Computed values

We ran r2SCAN meta-GGA on substitutional Se on the Te site in Ti3Te (space group P1) (1 in 8) and found that its a is 5.303 Å, its b-axis lattice constant is 7.855 Å, its c-axis lattice parameter is 7.857 Å, its mean dopant–neighbour distance over the 9 closest atoms is 2.664 Å and its change in cell volume per atom is -1.477 %.
When NiCoFe3 (space group R3m) is calculated with EAM (force field) (remark: not the ground state), the lowest q = 0 optical phonon frequency ν_opt (minus sign if imaginary) is 62.88 1/cm.
When HgSnS2 (space group R-3m) is calculated with DFT (PBEsol), the single-crystal elastic constant C44 is 5.48 GPa and the Hill-averaged Poisson ratio is 0.270.
When substitutional Cd on the Hg site (site 2 of 2) in Hg3BeTe4 (space group I-42m) (1 in 12) is calculated with r2SCAN meta-GGA, the substitutional energy is -0.7 eV.
When Zn2Pu (space group Fd-3m) is calculated with r2SCAN meta-GGA, the mean atomic volume is 19 Å^3/atom. Experimentally, it has a volume of 19.47 Å³/atom (diffraction).
When Li substituting for Na in NaLa2RuO6 (space group P21/c) (1 in 4) is calculated with DFT (PBEsol) (remark: not the ground state), the calculated largest eigenvalue gap in the neighborhood of the Fermi level is 0.327 eV and the calculated ε(lowest unoccupied) − ε(highest occupied) is 0.327 eV.
When Al5NiSc3 (space group P31m) is calculated with r2SCAN meta-GGA, the a is 6.690 Å and the c-axis lattice parameter is 4.077 Å.
When a neutral Ir antisite on the vanadium site (site 1 of 3) in IrV7 (space group I4/mmm) (32-atom cell) is calculated with r²SCAN+rVV10+SOC, the D(E) averaged from about 0.4 eV below to about 0.4 eV above EF is 0.811 states/eV per atom.
When substitutional Ti on the Cu site in rhombohedral β-CuCNS (1 in 16) is calculated with r²SCAN+D3(BJ)-ATM, the M_tot per cell is 3 μB and the max. atomic spin moment ms is 1.415 μB.
When the (110) facet of Al5TaTi4 (space group P2/m) (10.3 Å film) is calculated with HSE06 hybrid DFT, the D(E) averaged from about 0.2 eV below to about 0.2 eV above EF is 0.587 states/eV per atom.
We ran r2SCAN meta-GGA on substitutional Pb on the Hf site (site 2 of 2) in ordered Hf0.6Ti0.4N (space group I4/mmm) (1 in 15) (remark: doubtful) and found that its substitutional energy is 7.9 eV.
When substitutional Pb on the Cd site in chalcopyrite SnCdP2 (space group I-42d) (1 in 8) is calculated with r2SCAN meta-GGA, the a is 5.996 Å, the c-axis lattice parameter is 11.63 Å, the mean dopant–neighbour distance over the 4 closest atoms is 2.802 Å and the change in cell volume per atom is 2.368 %.
When YPd3Al2 (space group P63/mmc) is calculated with r2SCAN meta-GGA, the a is 4.329 Å and the c-axis lattice parameter is 12.69 Å.
When AuIrY2C (space group P4/mmm) is calculated with MGGAC, the D(E) averaged from about 0.4 eV below to about 0.4 eV above EF is 0.342 states/eV per atom.
When SnCdPSb (space group Cc) is calculated with TASK, the calculated largest eigenvalue gap in the neighborhood of the Fermi level is 0.613 eV and the calculated ε(lowest unoccupied) − ε(highest occupied) is 0.613 eV.
We ran DFT (PBEsol) on Ni2MgCa2 (space group P4/mbm) and found that its D(E) averaged from about 0.4 eV below to about 0.4 eV above EF is 0.655 states/eV per atom.
We ran mBEEF on a sheet of HfZrSSe3 (space group Cm) (3 layers) (remark: doubtful) and found that its E_vac − E_CBM is 5.3 eV.
When the (001) facet of IrSiTe (space group P21/c) (11.6 Å film) is calculated with HSE12s, the vacuum work function is 4.7 eV.
We ran DFT (PBEsol) on the (001) facet of PdIrSi2 (space group P21/m) (12.1 Å film) and found that its vacuum work function is 4.7 eV.
When PbInTlCaBr6 (space group R3) is calculated with TPSS, the CaIn2PbBr6–CaTl2PbBr6 mixing energy (R3 endmembers as reference) is -0.149 meV atom⁻¹.
We ran EAM (force field) on Fe8Al3 (space group R-3m) and found that its modulus of rigidity (Hill average) is 71.46 GPa, its Hill-averaged Young's modulus is 184.0 GPa, its single-crystal elastic constant C11 is 248.1 GPa, its single-crystal elastic constant C12 is 98.23 GPa, its single-crystal elastic constant C13 is 83.85 GPa and its single-crystal elastic constant C33 is 268.0 GPa.
When a neutral Co monovacancy (site 2 of 5) in Co7Ge (space group Pmm2) (32-atom cell) is calculated with r2SCAN meta-GGA, the average nearest-neighbor outward relaxation at the defect site is -0.021 Å and the maximum atomic displacement in the host lattice is 0.121 Å.
When C substituting for As in Sb2AsS2 (space group C2/m) (1 in 6) is calculated with r²SCAN+D3(BJ), the a is 10.77 Å, the b-axis lattice constant is 3.910 Å, the c-axis lattice parameter is 12.52 Å, the mean dopant–neighbour distance over the 3 closest atoms is 2.072 Å and the change in cell volume per atom is -1.835 %.
When ordered Al0.3In0.1Ga0.6P (space group P1) is calculated with GFN1-xTB (tight binding), the In2Ga3P5–Al2Ga3P5 mixing energy (Imm2 endmembers as reference) is -34.21 meV atom⁻¹.